First-principles data

formula; symmetry; case; functional; remark; result; measured
LaAuO2; R-3m; -; HSE; -; calculated band gap 3.73 eV; -
MnTiWO6; P42nm; -; r2SCAN+U; -; "theoretical density 6.34 g/cc; signed distance to the hull of all other phases (positive above) 53 meV atom⁻¹"; -
C5H3N2Cl5; P1, No. 1; -; r2SCAN+D4; -; formation energy -0.14 eV per atom; -
B2Se2S; Cmcm; -; HSE; -; calculated band gap 0.92 eV; -
Au3LiS2; Pccm, No. 49; -; r2SCAN+rVV10; -; formation energy -0.42 eV per atom; -
MgCo2AlSe4; I-4; -; r²SCAN; -; "theoretical density 4.42 g/cc; cohesive energy (E_coh) 3.84 eV per atom"; -
GdMoGe; P4/nmm; -; r²SCAN; -; "maximum on-site magnetic moment 7.24 μB; μ_0M_s 1.45 T; modulus of the electron spin polarization P(EF) 45 %; energy of the lowest non-ferromagnetic order relative to the ferromagnetic state 11 meV per magnetic atom"; -
gamma-SnF2; P41212; -; r2SCAN+rVV10; -; atomic volume 17.4 Å3/atom; SnF2 (P212121): volume = 18.11 Å³/atom (diffraction)
2H-WSe2; -; -; r2SCAN+D4; -; atomic volume 20.8 Å3/atom; volume = 20.15 Å³/atom (diffraction)
SOCl2; P-1; -; rev-vdW-DF2; -; magnetization M 0.00 μ_B/atom; -
Ca3Sm2Tc3O12; P-1; -; HSE; 4f moments left out; "maximum on-site magnetic moment 1.72 μB; μ_0M_s 0.14 T; energy of the lowest non-ferromagnetic order relative to the ferromagnetic state -68 meV per magnetic atom"; -
Cu3MnMg2; R3m, No. 160; -; r²SCAN; -; magnetization M 0.69 μ_B/atom; -
Rb2VRu3As4; P42/mcm; no spin; r2SCAN+rVV10; -; atomic volume 22.1 Å3/atom; -
PdNi; R-3m, No. 166; pair: Ni Pd; a learned potential; -; "lowest two-atom swap energy from a machine-learned potential -0.12 eV; relative energy of the lowest alternative ordering in a small cell (MLIP) -38 meV atom⁻¹"; -
MoFe3Li2O8; C2, No. 5; -; r2SCAN+U; -; atomic volume 10.9 Å3/atom; -
9R-BaSiO3; -; -; the RPA on formation and cohesion (on PBEsol's orbitals); -; "RPA cohesive energy 5.66 eV per atom; ACFDT-RPA formation energy -3.00 eV per atom"; BaSiO3 (P212121): formation enthalpy = -1610 kJ/mol
Ni6AlSe2; I-4m2; -; GGA-PBE; -; atomic volume 14.0 Å3/atom; -
CsAu4Sb2; I4/mmm; -; r2SCAN+rVV10; -; formation energy -0.14 eV per atom; -
Fe2TiSi2; Pbcm, No. 57; -; r²SCAN; -; "maximum on-site magnetic moment 2.13 μB; μ_0M_s 0.00 T; modulus of the electron spin polarization P(EF) 0.0 %; energy of the lowest non-ferromagnetic order relative to the ferromagnetic state -57 meV per magnetic atom"; -
Li2TcBr6; P-31m; -; r2SCAN+rVV10; -; atomic volume 24.2 Å3/atom; -
GaIr4Ni2W; P4/mmm, No. 123; -; r²SCAN; -; magnetization M 0.00 μ_B/atom; -
Au2SrS2; I41/amd, No. 141; -; r2SCAN+rVV10; -; "theoretical density 7.64 g/cc; signed distance to the hull of all other phases (positive above) 5 meV atom⁻¹; cohesive energy (E_coh) 4.17 eV per atom"; -
PtMnSr2O6; Fm-3m, No. 225; -; r2SCAN+U; -; atomic volume 11.9 Å3/atom; -
trigonal Bi2Cs3Br9; -; -; HSE; -; calculated band gap 3.12 eV; optical gap = 2.6 eV (trigonal layered perovskite derivative, powder, UV-vis diffuse reflectance)
K2C2O5; P21, No. 4; -; r²SCAN; -; formation energy -1.77 eV per atom; -
VTlNa2O4; I-42m, No. 121; -; HSE; -; calculated minimum direct band gap 4.40 eV; -
Mn3CuTlS4; Cmme, No. 67; -; r²SCAN; -; "maximum on-site magnetic moment 3.92 μB; μ_0M_s 0.00 T; energy of the lowest non-ferromagnetic order relative to the ferromagnetic state -415 meV per magnetic atom"; -
Cu3YS3; R-3, No. 148; -; HSE; -; calculated band gap 2.21 eV; Cu3YS3 (trigonal, P-3): band gap = 1.78 eV (conductivity)
PbGa4Hf5; Cmcm, No. 63; -; r²SCAN; -; "shear modulus 65 GPa; elastic modulus (E) 166 GPa"; -
CuBaRbC4; I4mm, No. 107; -; r²SCAN; -; "theoretical density 3.25 g/cc; signed distance to the hull of all other phases (positive above) 257 meV atom⁻¹; cohesive energy (E_coh) 5.15 eV per atom"; -
FeSr2O3I; I4mm, No. 107; -; r2SCAN+U+rVV10; -; "maximum on-site magnetic moment 3.68 μB; μ_0M_s 0.00 T; energy of the lowest non-ferromagnetic order relative to the ferromagnetic state -174 meV per magnetic atom"; -
ε-TiH2; -; ion: H, by: vacancy, directions: 1; a learned potential (on structures that it relaxed and DFT didn't); -; Em for H vacancy migration (ML potential) 0.53 eV; -